Simulation summary

With MACE-MPA-0 (machine-learned potential), we obtain for ScZn4As2 (P4_2/mnm, tetragonal) an E_form of -0.1 eV/atom. With MN12-SX, we obtain for ordered ZnSe0.8Te0.2 (R3m, rhombohedral) a theoretical band-gap energy of 1.4 eV. With HSE06+D3(BJ), we obtain for SiF4 (C2/c, monoclinic) a volume of 15 Å^3/atom. In experiments on SiF4 (I-43m), the volume is 15.83 Å³/atom (diffraction). Calculations on LaF2I (R-3m) (-3% biaxial strain in the (0001) plane) with rev-vdW-DF2 yield a strain energy of 22.00 meV/atom and a mean in-plane stress σ_∥ (positive = tensile) of -5.618 GPa. With EAM (force field), we obtain for MoPt5Cu4 (P4/mmm) (-2% biaxial strain in the (001) plane) a volume of 13 Å^3/atom. With LAK, we obtain for PbTiO3 (R-3c) (remark: doubtful: it includes the strain energy of another functional's geometry) an E_form of -2.7 eV/atom. Experimentally, PbTiO3 (macedonite, P4mm) has a formation enthalpy of -1198.7 kJ/mol (298.15 K). Calculations on Li2HgSiSe3Te (Cc) with PBEsol yield a calculated density of 4.966 g/cm3, a mean distance to the closest neighbouring atom of 2.414 Å, a cell parameter a of 11.18 Å, a cell parameter along the b axis of 8.481 Å, a unit-cell edge length c of 8.563 Å and a lattice parameter β (conventional cell) of 91.30 degrees. Calculations on RuNiPtIn (F-43m, cubic) with WC yield a density of states within about 0.2 eV of the Fermi energy of 1.294 states/eV per atom, a Fermi velocity averaged over the Fermi surface of 1.677 10⁵ m/s, a spin polarization near the Fermi level of -27.25 % and a max. atomic spin moment m_s of 0.776 Bohr magnetons. Calculations on Hf2SnO (Cc) with HSE06 (remark: without LO-TO splitting) yield a highest phonon wavenumber at q = 0 (without LO–TO splitting) of 533 cm-1. Calculations on Cs2MgSi (Cmcm, orthorhombic) with MACE-MPA-0 (machine-learned potential) yield a volume of 43 Å^3/atom. Calculations on simple cubic Bi with r2SCAN yield a bulk elastic modulus of 51 GPa. Measurements on Bi (R-3m) find a bulk modulus of 31 GPa (polycrystal). With PBEsol, we obtain for ordered AlP0.5As0.5 (R3m, rhombohedral) (remark: doubtful: it relaxed to a cell whose proportions differ from the given one's by over 8%) a static relative permittivity of 11.